First-principles data

DFT (LDA) run on ordered Sc0.75Al0.25N in No. 139 (remark: doubtful: the gap is so narrow that the bands may be inverted) finished: hole mass (harmonic mean over directions) = 0.300 m_e
GFN1-xTB (tight binding) run on 3C-SiC, +2.4% uniaxial strain along [110], other dimensions held finished: hole mass (harmonic mean over directions) = 0.730 m_e, energy relative to the unstrained cell = 8.070 meV/atom, uniaxial stress, positive in tension = 9.378 GPa; vs experiment: unstrained SiC (3C, F-43m): hole mass 0.45 m_e
DFT-PBEsol run on thallium sodium rhodium fluoride (Tl2NaRhF6) in No. 225 (remark: doubtful) finished: hole mass (harmonic mean over directions) = 7.816 m_e
WC run on hafnium nickel germanide (HfNiGe) in No. 216, -3.6% biaxial strain in the (001) plane finished: hole mass (harmonic mean over directions) = 0.510 m_e, energy relative to the unstrained cell = 42.78 meV/atom, mean in-plane stress, positive in tension = -12.10 GPa
DFT-PBEsol run on antifluorite Li2O, +2% biaxial strain in the (001) plane, other dimensions held finished: hole mass (harmonic mean over directions) = 1.314 m_e, energy relative to the unstrained cell = 4.440 meV/atom, mean in-plane stress, positive in tension = 4.302 GPa
DFT-PBEsol run on HfZrSi2O8 in No. 119 finished: hole mass (harmonic mean over directions) = 2.338 m_e, highest zone-centre vibration of the computed cell = 1008 cm⁻¹, energy of mixing from HfSiO4 and ZrSiO4 in the I41/amd structure = 0.502 meV/atom
DFT-PBEsol run on cadmium aluminum indium selenide (CdAlInSe4) in No. 82 finished: hole mass (harmonic mean over directions) = 0.315 m_e, shear modulus (Hill average) = 18.33 GPa, Young's modulus (Hill average) = 46.43 GPa, elastic constant C11 = 47.25 GPa, elastic constant C12 = 26.20 GPa, elastic constant C13 = 25.69 GPa
DFT (LDA) run on Ga2AlN3 in Imm2 finished: hole mass (harmonic mean over directions) = 0.521 m_e
DFT-PBEsol run on rock-salt BaS in Fm-3m, -1.5% biaxial strain in the (111) plane finished: hole mass (harmonic mean over directions) = 0.550 m_e, shear modulus (Hill average) = 26.63 GPa, Young's modulus (Hill average) = 67.82 GPa, energy relative to the unstrained cell = 3.458 meV/atom, mean in-plane stress, positive in tension = -1.116 GPa
DFT-PBEsol run on Ga2InP3 in P3m1 finished: hole mass (harmonic mean over directions) = 0.195 m_e
DFT (r2SCAN) run on antifluorite K2Te, -1% uniaxial strain along [001] (remark: doubtful) finished: hole mass (harmonic mean over directions) = 2.609 m_e
DFT-PBEsol run on tetragonal rutile SnO2, at 6 GPa finished: hole mass (harmonic mean over directions) = 1.378 m_e, shear modulus (Hill average) = 82.47 GPa, Young's modulus (Hill average) = 220.0 GPa, elastic constant C11 = 248.0 GPa, elastic constant C12 = 206.4 GPa; vs experiment: SnO2 (P42/mnm) at ambient pressure: shear modulus 98 GPa (polycrystal, ultrasonic), Young's modulus 263 GPa (298 K), C11 261.7 GPa (single crystal); SnO2 (cassiterite (rutile structure), P42/mnm) at ambient pressure: C12 177.2 GPa (298 K)
WC run on zinc-blende AlAs in F-43m, at 1 GPa finished: hole mass (harmonic mean over directions) = 0.235 m_e
DFT (LDA) run on zinc-blende GaP in F-43m finished: hole mass (harmonic mean over directions) = 0.201 m_e; vs experiment: hole mass 0.5 m_e (zincblende, 300 K)
PBEsol+D3 run on zincblende AlP, at 2 GPa finished: hole mass (harmonic mean over directions) = 0.352 m_e
PBE+D3(BJ) run on rock-salt BaTe in Fm-3m finished: hole mass (harmonic mean over directions) = 0.386 m_e
DFT-PBEsol run on ordered In0.5Ga0.5N in No. 156 finished: hole mass (harmonic mean over directions) = 0.144 m_e, shear modulus (Hill average) = 71.30 GPa, Young's modulus (Hill average) = 185.5 GPa, elastic constant C11 = 250.6 GPa, elastic constant C12 = 107.7 GPa
DFT-PBEsol run on HfSiC2 in P3m1, -0.8% biaxial strain in the (0001) plane (remark: doubtful) finished: hole mass (harmonic mean over directions) = 0.670 m_e
DFT-PBEsol run on cadmium telluride (CdTe) finished: hole mass (harmonic mean over directions) = 0.137 m_e, shear modulus (Hill average) = 14.04 GPa, Young's modulus (Hill average) = 37.84 GPa, elastic constant C11 = 52.74 GPa, elastic constant C12 = 35.75 GPa; vs experiment: hole mass 0.63 m_e (zincblende, 300 K), shear modulus 14.2 GPa, Young's modulus 37 GPa (zincblende), C11 53.3 GPa (single crystal, 293 K, ultrasonic), C12 36.5 GPa (single crystal, 293 K, ultrasonic)
DFT-PBEsol run on ordered CdS0.5Se0.5 in No. 115, -2.4% biaxial strain in the (001) plane, other dimensions held finished: hole mass (harmonic mean over directions) = 0.193 m_e, energy relative to the unstrained cell = 12.38 meV/atom, mean in-plane stress, positive in tension = -3.220 GPa
DFT-PBE run on ordered Sc0.5Al0.5N in No. 123, +1.2% uniaxial strain along [110] finished: hole mass (harmonic mean over directions) = 0.292 m_e, energy relative to the unstrained cell = 1.344 meV/atom, uniaxial stress, positive in tension = 3.635 GPa
GFN1-xTB (tight binding) run on wurtzite BP in No. 186, +2.4% biaxial strain in the (11-20) plane, other dimensions held finished: hole mass (harmonic mean over directions) = 0.285 m_e, energy relative to the unstrained cell = 17.59 meV/atom, mean in-plane stress, positive in tension = 9.297 GPa
DFT-PBEsol run on Si2As2O in No. 36 finished: hole mass (harmonic mean over directions) = 0.602 m_e, shear modulus (Hill average) = 29.86 GPa, Young's modulus (Hill average) = 68.33 GPa, Poisson's ratio (Hill average) = 0.144, longitudinal speed of sound in a polycrystal = 4.386 km/s
DFT (LDA) run on calcium oxide (CaO), at 16 GPa finished: hole mass (harmonic mean over directions) = 0.763 m_e, shear modulus (Hill average) = 107.6 GPa, Young's modulus (Hill average) = 273.3 GPa, elastic constant C11 = 418.0 GPa, elastic constant C12 = 87.57 GPa; vs experiment: CaO (Fm-3m) at ambient pressure: Young's modulus 200 GPa (ceramic), C12 62 GPa; CaO (cubic, Fm-3m) at ambient pressure: C11 224 GPa; CaO (lime, Fm-3m) at ambient pressure: shear modulus 81.2 GPa (298 K)